First-principles data

formula  symmetry  system  functional  remark  result  measured
LiMg<sub>2</sub>NiO<sub>4</sub>  P4/mmm, tetragonal  -  r2SCAN+U  -  D<sub>calc</sub> 4.23 g/cc; energy relative to competing phases 100 meV per atom; N(E<sub>F</sub>) 0.30 per eV per atom  -
V<sub>2</sub>Se  P4/nmm, tetragonal  -  r2SCAN  -  formation energy per atom -0.53 eV per atom  -
V<sub>3</sub>C<sub>2</sub>  Cmcm, orthorhombic  element: C, temperature: 1200, vacancies: 2  PET-MAD, by classical dynamics  an upper limit  base-10 logarithm of the carbon tracer diffusivity D* (or its upper bound) at 1200 K and 2% vacancies on the C sublattice, by MD using a universal MLIP -7.96 cm²/s  -
Ba<sub>5</sub>CaIn<sub>2</sub>O<sub>2</sub>  I4/mmm, tetragonal  -  r2SCAN+rVV10  -  formation energy per atom -1.44 eV per atom  -
Th<sub>2</sub>ReTe  P6<sub>3</sub>/mmc, hexagonal  -  PBE  -  net spin moment 0.00 μB per atom  -
zabuyelite (Li2CO3)  C2/c  -  r2SCAN0  -  net spin moment 0.00 μB per atom  -
Mn3B10  C2/m  -  PBEsol  -  bulk modulus B 284 GPa; shear modulus of elasticity 220 GPa; Young's modulus E 524 GPa  -
AgPaS<sub>3</sub>  Cmcm, orthorhombic  -  r2SCAN  -  K<sub>0</sub> 76 GPa  -
ScAlO<sub>3</sub> perovskite  -  -  r2SCANh  -  formation energy per atom -3.61 eV per atom  -
RhNbO<sub>4</sub>  P-1, triclinic  gap: HSE06, wavelength: 589, thickness: 500  r2SCAN with independent particles and HSE06's gap  -  electronic contribution to the relative permittivity at the independent-particle level 8.03  -
MgPb  R-3m, rhombohedral  -  r2SCAN  -  net spin moment 0.00 μB per atom  -
(C2H3N)2(Br2)  C2/m  -  DD-RSH-CAM with spin-orbit coupling  -  calculated minimum direct energy gap less the fundamental gap with the dielectric-dependent range-separated hybrid DD-RSH-CAM 0.03 eV  -
Li<sub>4</sub>Cr<sub>2</sub>TcO<sub>7</sub>  P1, triclinic  -  r2SCAN+U  -  net spin moment 0.21 μB per atom  -
W<sub>5</sub>AlC<sub>6</sub>  R-3m, rhombohedral  -  PBE  -  formation energy per atom -0.02 eV per atom  -
Cr<sub>2</sub>H(NH<sub>2</sub>)<sub>5</sub>  Pm, monoclinic  -  r2SCAN+rVV10  -  D<sub>calc</sub> 1.94 g/cc; energy relative to competing phases 33 meV per atom; atomization energy per atom 3.59 eV per atom  -
CrF<sub>2</sub>  P-1, triclinic  -  r2SCAN  -  cell volume per atom 13.2 Å^3/atom  CrF2 (P21/c): volume 12.96 Å³/atom (diffraction)
CoRuP  Pnma, orthorhombic  -  r2SCAN+rVV10  -  energy relative to competing phases -45 meV per atom; N(E<sub>F</sub>) 0.52 per eV per atom  -
cubic perovskite EuTiO<sub>3</sub>  -  -  r2SCAN  -  formation energy per atom -3.45 eV per atom  -
SrCuMnF<sub>7</sub>  C2/c, monoclinic  -  a test of r2SCAN's magnetic order (no splitting calculated)  -  mean AM spin splitting at the HSE06 level 0.000 eV  -
LiSr<sub>4</sub>HgTlF  P4/nmm, tetragonal  non-spin-polarized  r2SCAN  -  formation energy per atom -1.07 eV per atom  -
FeRe3O12  Fd-3  -  r2SCAN+U  the magnetic order is undecided  net spin moment 0.31 μB per atom  -
Y<sub>2</sub>Cr<sub>2</sub>O<sub>7</sub>  I4<sub>1</sub>/a, tetragonal  -  r2SCAN+U  -  net spin moment 0.36 μB per atom  -
NaCoF<sub>3</sub>  Cmcm, orthorhombic  -  HSE06  from a coarse k-mesh  mean AM spin splitting at the HSE06 level 0.001 eV  -
CaCu<sub>2</sub>Ge  P6<sub>3</sub>/mmc, hexagonal  -  r2SCAN  -  D<sub>calc</sub> 5.41 g/cc; atomization energy per atom 3.74 eV per atom; N(E<sub>F</sub>) 0.306 per eV per atom  -
YCoGa  Pnma, orthorhombic  -  r2SCAN  -  formation energy per atom -0.46 eV per atom  -
Cs<sub>2</sub>AgF<sub>6</sub>  I4/mmm, tetragonal  -  r2SCAN+rVV10  the magnetic order is undecided  net spin moment 0.00 μB per atom  -
LaLuF<sub>6</sub>  P2<sub>1</sub>/m, monoclinic  -  r2SCAN  -  D<sub>calc</sub> 6.89 g/cc; atomization energy per atom 6.12 eV per atom  -
Cs3FeS3  C2/m  -  r2SCAN+rVV10  -  largest atomic magnetic moment 3.52 Bohr magnetons; magnetisation μ<sub>0M</sub> 0.00 T; magnetic energy difference ΔE = E<sub>other</sub> − E<sub>FM</sub> (lowest-energy other order) -161 meV per magnetic atom  -
CsTl<sub>2</sub>Br<sub>3</sub>  P-3m1, trigonal  -  r2SCAN+rVV10  -  cell volume per atom 33.7 Å^3/atom  -
LuScF<sub>6</sub>  I-4m2, tetragonal  -  HSE06  -  net spin moment 0.00 μB per atom  -
antiperovskite Ca<sub>3</sub>BiN  -  -  HSE06  -  calculated direct band gap 1.03 eV  -
PtIBr  Cm, monoclinic  -  HSE06  -  calculated direct band gap 2.03 eV  -